First-principles data

compound	symmetry	case	expt.	theory	remark	result
Mo₂S₃Te	-	nanosheet, +1.5% biaxial strain in its plane	-	Stillinger-Weber (force field)	-	energy relative to the unstrained cell 4.700 meV/atom; mean in-plane stress, positive in tension 1.599 N/m
PtIr₇Ge₇Si	Cm, #8	-	-	DFT-PBEsol	-	volume 15 Å³ per atom
NaMgHBr₂	Pmmm, #47	-	-	HSE06@PBE	-	theoretical smallest direct gap 5.053 eV
Ge7Si	C2/m	+1% biaxial strain in the (001) plane	-	DFT-PBEsol	-	volume 23 Å³ per atom
SnC (tin monocarbide)	P6₃/mmc, #194	-	-	DFT (LDA)	-	volume 20 Å³ per atom
ReVS₂Se₂	P6̄m2, #187	-	-	r2SCAN+rVV10	-	density of states within about 0.2 eV of the Fermi level 0.722 states/eV per atom
Cd₃ZnPbSeTe₄	C222, #21	-	-	rSCAN	-	theoretical band gap 0.5 eV
Sr₃Co₂O₅Cl₂	I4/mmm, #139	-	volume = 15.06 Å³/atom (diffraction)	PBE+D3(BJ)	-	volume 15 Å³ per atom
HfMoSi₄	Cmme, #67	-	-	PET-OMAD-S (machine-learned potential)	-	shear modulus (Hill average) 94.08 GPa; Young's modulus (Hill average) 235.9 GPa; Poisson's ratio (Hill average) 0.254; longitudinal speed of sound in a polycrystal 6.226 km/s; transverse speed of sound in a polycrystal 3.576 km/s; elastic Debye temperature 484.4 K
SnSi₃Ge₄	Amm2, #38	-1.2% biaxial strain in the (001) plane	-	hybrid DFT (HSE06)	-	theoretical smallest direct gap 0.685 eV
CdMnHf2O6	Pmc21	-	-	PBE+U	-	energy of formation -3.1 eV per atom
AlTaO₄ (aluminum orthotantalate)	Pbcn, #60	+1.6% biaxial strain in the (010) plane, other dimensions held	-	DFT-PBEsol	without LO-TO splitting	top optical phonon 816 cm⁻¹
CaF₂ (calcium difluoride)	Fm3̄m, #225	-	smallest direct gap = 12.1 eV (far-UV reflectance)	DFT-PBEsol	-	theoretical smallest direct gap 7.185 eV
tetragonal calcium dioxide	-	-	-	MACE-MPA-0 (machine-learned potential)	doubtful: the cell is unstable against strain in DFT	bulk modulus 71 GPa
PtNiCu₂	R3̄m, #166	-	-	MACE-MPA-0 (machine-learned potential)	-	energy of formation 0.0 eV per atom
B2 YRh	Pm-3m	at 4 GPa	YRh (Pm-3m) at ambient pressure: volume = 19.77 Å³/atom (diffraction)	DFT-PBE	-	volume 20 Å³ per atom
Y₃CF₅	P6̄2m, #189	-	-	SevenNet-l3i5 (machine-learned potential)	-	energy of formation -2.9 eV per atom
Hf₃Cr₃C₄	P3m1, #156	-	-	DFT-PBEsol	-	density of states within about 0.2 eV of the Fermi level 0.447 states/eV per atom; spin polarisation near the Fermi level -3.63 %; largest spin moment on one atom 1.997 μB
Ge₂SeTe	-	nanosheet, +6% biaxial strain in its plane	-	r2SCAN+rVV10	-	ionization potential 5.1 eV
CuMnO₂	P4/mmm, #123	at 1.5 GPa	-	DFT-PBE	-	change in volume -1.639 %
EuPdGe₂	Immm, #71	-	-	PBE+U	-	largest spin moment on one atom 6.720 μB
Rb2CaV4O12	I-4	-	-	DFT (r2SCAN)	-	largest spin moment on one atom 0.000 μB
Al₂O₃ (aluminium oxide)	R3m, #160	-	Al2O3 (phase not stated): band gap = 8.8 eV (approximate)	HSE06@PBE	-	theoretical band gap 5.8 eV
CrPbO4	Cmmm	+0.5% biaxial strain in the (001) plane	unstrained CrPbO4 (crocoite, P21/c): density = 6.1 g/cm³ (from unit cell)	DFT-PBEsol	-	lattice constant a 6.709 Å; lattice constant b 6.755 Å; lattice constant c 3.123 Å; density 7.585 g/cm³; mean distance to the nearest neighbour 1.951 Å; shortest distance from Pb to its first shell of neighbours 2.137 Å